Computed values

GeCr2SiSe6 in R3 by LDA → formation energy -0.39 eV per atom
Y3CH5 in P-62m by AM05 → computed band gap 0.00 eV
4H-SiC in P6_3mc, uniaxially strained by -1% along [0001] by PBEsol → volume 10.3 Å³ per atom; vs experimental value: unstrained SiC (R3m): volume = 10.33 Å³/atom (diffraction)
CrTaTe4 in P2/m by LDA (VWN) → computed band gap 0.00 eV
Si6CSn5 in Cm, +1.2% uniaxial strain along [100] by PBE → longest distance from Sn to its first shell of neighbours 3.308 Å, mean transverse strain -0.306 %
marcasite-type RuAs2 in Pnnm, +1.5% uniaxial strain along [010], other dimensions held by PBE (remark: without LO-TO splitting) → highest zone-center phonon 284 cm⁻¹
Sc2TaNbO8 in P1 by PBEsol → hole mass (harmonic mean over directions) 2.377 m_e, energy relative to the P2 order with 75% unlike pairs 34.43 meV/atom
CoNi2Cu3Sn2 in Pm, uniaxially strained by -3% along [100] by MACE-MPA-0 (machine-learned potential) → energy relative to the unstrained cell 5.746 meV/atom, uniaxial stress, positive in tension -4.597 GPa